First-principles data

2H-WSSe (space group P6$_3$mc, no. 186), nanosheet, 2 layers by DFT-PBE => average electron effective mass 0.61 m₀
GaAs (space group I$\bar{4}$m2, no. 119), As$_{\mathrm{i}}^{×}$ defect, under -2% of biaxial strain in the (001) plane, 32-atom cell, As-rich by PET-OMat-S (machine-learned potential) => formation enthalpy 3.25 eV
WC-type MoN (space group P$\bar{6}$m2, no. 187), (11$\bar{2}$0)-oriented surface, 8.5 Å film by DFT-PBEsol => mean nearest-neighbour (NN) spacing 2.107 Å, distance between the top and bottom atomic planes of the slab 6.997 Å, separation of the closest pair of atoms 2.066 Å
NiCoSi$_4$ (space group R$\bar{3}$m, no. 166), In$_{\mathrm{Si}}$ defect (4-fold site), 1 in 16 by DFT-PBEsol => DOS within ~0.4 eV of E$_F$ 0.224 states/eV per atom
Au (space group Im-3m), (111) surface, 4.8 Å film by PBE+D3(BJ) => work function Φ 5.57 eV; vs observed: Au (Fm-3m): work function 5.31 eV ((111) face)
Ti3AlN4 (space group P3m1) by DFT-PBEsol => E$_f$ -1.40 eV/atom
B1 PbS, (001)-oriented surface, 17.7 Å film by revPBE (remark: doubtful: it includes the strain energy of another functional's geometry) => surface formation energy 0.06 J/m^2
MoP (space group P-6m2), (11-20) surface, 9.6 Å film by DFT-PBE => DOS within ~0.2 eV of E$_F$ 0.875 states/eV per atom
InCo$_4$Fe$_3$ (space group Pmmm, no. 47) by DFT-PBEsol => DOS within ~0.4 eV of E$_F$ 0.629 states/eV per atom, DOS spin polarization near E$_F$ -38.43 %, highest spin moment of any atom 2.813 μB
TiZrHfN$_3$ (space group P3m1, no. 156), C$_{\mathrm{i}}^{×}$ defect, 24-atom cell by DFT (LDA) => DOS within ~0.4 eV of E$_F$ 0.295 states/eV per atom
AlScMgO$_4$ (space group R3m, no. 160), Mg$_{\mathrm{i}}^{×}$ defect, under +0.5% of biaxial strain in the (0001) plane (on the ordered crystal's own axes), 28-atom cell, from the pure elements by DFT-PBE => formation enthalpy 4.50 eV
AlGaAsSb (space group Pmm2, no. 25) by HSE06@PBE => calculated largest spacing between adjacent energy levels near the Fermi level 0.641 eV, calculated ε(lowest unoccupied) − ε(highest occupied) 0.641 eV
ordered GeTe$_{0.5}$Se$_{0.5}$, nanosheet by DFT-PBE => E$_{vac}$ − E$_{CBM}$ 3.37 eV
Pt$_3$CoHf$_2$Si$_4$ (space group Cm, no. 8) by DFT-PBE (remark: doubtful: it includes the strain energy of another functional's geometry) => E$_f$ -0.73 eV/atom
ZrTiO4 (space group P2/c) by SevenNet-l3i5 (machine-learned potential) => V/N 13.3 A^3/atom
HgZnS2 (space group R3m), (11-20) surface, 5.9 Å film by DFT-PBEsol => mean nearest-neighbour (NN) spacing 2.322 Å, distance between the top and bottom atomic planes of the slab 4.482 Å, separation of the closest pair of atoms 2.256 Å
TiO$_2$ (space group P3$_1$21, no. 152), P$_{\mathrm{O}}$ defect, 1 in 18 by DFT-PBEsol (remark: doubtful: it includes the strain energy of another functional's geometry) => energy of substitution 6.06 eV
ordered Ta$_{0.8}$Nb$_{0.2}$C (space group C2/m, no. 12), (100)-oriented surface, 9.1 Å film by DFT-PBE => work function Φ 4.19 eV
Sc2AlN3 (space group Immm) by SevenNet-l3i5 (machine-learned potential) => V/N 10.6 A^3/atom
Ti$_3$CN$_2$ (space group Immm, no. 71), (001)-oriented surface, 9.1 Å film by DFT-PBE => work function Φ 3.04 eV
NaKBr$_2$F$_8$ (space group I422, no. 97), Li$_{\mathrm{i}}^{×}$ defect, 24-atom cell by revPBE+D3(BJ) => net magnetic moment of the simulation cell (spin only) 1 μB, highest spin moment of any atom 0.573 μB
NiCoSi$_2$ (space group Pmm2, no. 25), (110)-oriented surface, 8.6 Å film by DFT-r2SCAN => magnetization M 0.12 μ_B/atom
SnLi$_2$F$_6$ (space group P$\bar{3}$1m, no. 162), (10$\bar{1}$0)-oriented surface, 8.7 Å film by r²SCAN+D3(BJ) => surface formation energy 0.49 J/m^2
AgInSe2 (space group P4/nmm), neutral Ag vacancy, 32-atom cell, from the pure elements by DFT-PBE (remark: doubtful: it includes the strain energy of another functional's geometry) => formation enthalpy 0.35 eV